First-principles data

| crystal | case | functional | calculated maximum gap around the Fermi energy [eV] | calculated energy separation between the highest filled and lowest empty states [eV] | lab value |
|---|---|---|---|---|---|
| chalcopyrite silver selenogallate | Al atom occupying a Ga lattice site, 1/8 substitution | revPBE0 | 2.179 | 2.179 | undoped AgGaSe2 (I-42d): band gap 1.7 eV (optical absorption edge) |